Computed values

## (110) Si1 Sn1 surface (Pnnm, #58), 9.8 Å thick hydrogen-passivated film
r²SCAN results
calculated minimum direct energy gap: 1.365 eV

## Ba1 Cd1 Ga2 Li1 (C2, #5)
r²SCAN results
density of states within about 0.4 eV of the Fermi energy: 0.546 states/eV per atom

## Ca1 O2, (001)-oriented film, thickness ≈ 14 Å
HLE16 results
calculated E_g: 2.5 eV

## Ag1 Al3 Fe2 (P4/mmm, #123)
HSE results
net spin moment: 0.2 μB/atom

## Mg3ZrAu2 (Pmc21), (110) surface, 12.1 Å film
r²SCAN results
density of states within about 0.2 eV of the Fermi energy: 0.513 states/eV per atom

## wurtzite BP (P63mc), Pt substituting for B, 1 in 36
GGA-PBEsol results
remark: doubtful
substitution energy E_sub: 3.0 eV

## Hf1 Se3 Te3 Zr2 (Cm, #8)
r²SCAN+SOC results
remark: doubtful: it includes the strain energy of another functional's geometry
formation energy from the elements: -1.3 eV per atom

## Mg1 Ni2 P2 (I4/mmm, #139), substitutional Co impurity at the Ni site, 1 out of 10
r²SCAN results
lattice constant a: 3.814 Å
cell length c: 8.976 Å
mean dopant–neighbour distance over the 4 closest atoms: 2.199 Å
ΔV_atom/V_atom: -0.346 %

## Au1 In2 (I4/mcm, #140)
GAM results
volume: 24 Å³ per atom
expt.: Au1 In2 (Fm-3m): volume 22.91 Å³/atom (diffraction)

## δ′-NbN (P6₃/mmc, #194)
optB86b-vdW results
density of states within about 0.4 eV of the Fermi energy: 0.220 states/eV per atom

## B1 Fe1 Sr1 (P4/nmm, #129)
HSE results
remark: doubtful: it includes the strain energy of another functional's geometry
formation energy from the elements: 0.1 eV per atom

## (010) Al4 Au1 Ba2 Pt1 surface (Amm2, #38), 10.7 Å thick film
r²SCAN results
density of states within about 0.2 eV of the Fermi energy: 0.530 states/eV per atom

## (100) KCO₂H surface (Cmcm, #63), 11.7 Å thick film
HSE results
E_vac − E_VBM: 7.9 eV

## Ag3 Se4 V1 (Pmn2₁, #31)
r²SCAN results
lattice constant a: 8.100 Å
lattice constant b: 7.145 Å
cell length c: 6.992 Å

## Ti2NbMoC4 (R-3m), (11-20) surface, 7.7 Å film
r²SCAN results
surface energy σ: 3.3 J/m2

## Al2Cu, (010) film, about 8 Å thick ({110} on the underlying cubic axes), with Ni for the outermost Cu
HISS+SOC results
vacuum work function: 4.0 eV

## BaAuSn3 (I4mm)
mBEEF results
density of states within about 0.2 eV of the Fermi energy: 0.263 states/eV per atom

## Pd3AuSn2Sb6 (R-3), (0001) surface, 3.8 Å film
r²SCAN results
vacuum work function: 4.7 eV

## (100) Ni1 Si1 surface (Pmmn, #59), 7.4 Å thick film
DFT-LDA results
density of states within about 0.2 eV of the Fermi energy: 0.484 states/eV per atom

## Bi4 S1 Y5 (I4/m, #87)
PET-OMat-S (machine-learned potential) results
G_H: 31.21 GPa
polycrystalline Young's modulus (Hill): 79.09 GPa
elastic modulus C11: 122.0 GPa
elastic modulus C12: 33.73 GPa
elastic modulus C13: 16.57 GPa
elastic modulus C33: 132.0 GPa

## (010) P2 Sc3 surface (Pnma, #62), 7.5 Å thick film
MS-B86bl results
remark: doubtful: it includes the strain energy of another functional's geometry
surface energy σ: 1.5 J/m2

## GeSbSe (C2/m)
HSEsol results
calculated E_g: 0.6 eV

## Au1 In1 Sn1 Zr1 (Pmmm, #47), neutral Au monovacancy, 32-atom supercell, referenced to the pure elements
r²SCAN+SOC results
remark: doubtful: it includes the strain energy of another functional's geometry
formation enthalpy: 0.9 eV

## (112̄0) Fe1 Ni3 surface (R3̄m, #166), 7.4 Å thick film
r²SCAN results
vacuum work function: 4.1 eV

## Ag1 Au1 O3 (Cc, #9)
r²SCAN results
calculated E_g: 0.8 eV

## Mo4 S2 Se1 Te5 (Pm, #6)
r²SCAN+rVV10 results
volume: 23 Å³ per atom

## Al2 Zr3 (P4₂/mnm, #136), substitutional Ti impurity at the Zr site (site 2 of 3), 1 out of 24
r²SCAN results
substitution energy E_sub: 0.5 eV

## P2 S3 Sb1 Y6 (C2/m, #12), substitutional Te impurity at the P site, 25% Te substitution
rev-vdW-DF2 results
density of states within about 0.4 eV of the Fermi energy: 0.360 states/eV per atom

## Ca1 I1 N1 Sr1 (P6₃mc, #186), substitutional S impurity at the I site, 1 out of 8
r²SCAN+D3(BJ) results
calculated largest energy gap near the Fermi level: 2.403 eV
calculated energy gap between occupied and unoccupied states: 0.000 eV

## Cd1 Hg4 S8 Zn3 (P3m1, #156), neutral Hg monovacancy (site 3 of 4), 48-atom supercell, referenced to the pure elements
PET-OMat-S (machine-learned potential) results
formation enthalpy: 2.0 eV

## (100) Cu1 Pd2 Sc1 surface (I4/mmm, #139), 6.0 Å thick film
r²SCAN+SOC results
vacuum work function: 4.0 eV

## Na9Li6Mg (R3m), middle pair
DFT-LDA results
remark: doubtful: the cells may differ in a second way, such as a distortion that only some of them made, so their differences needn't come from the stated change
binding energy E_b of the defect pair (negative for attraction): -0.295 eV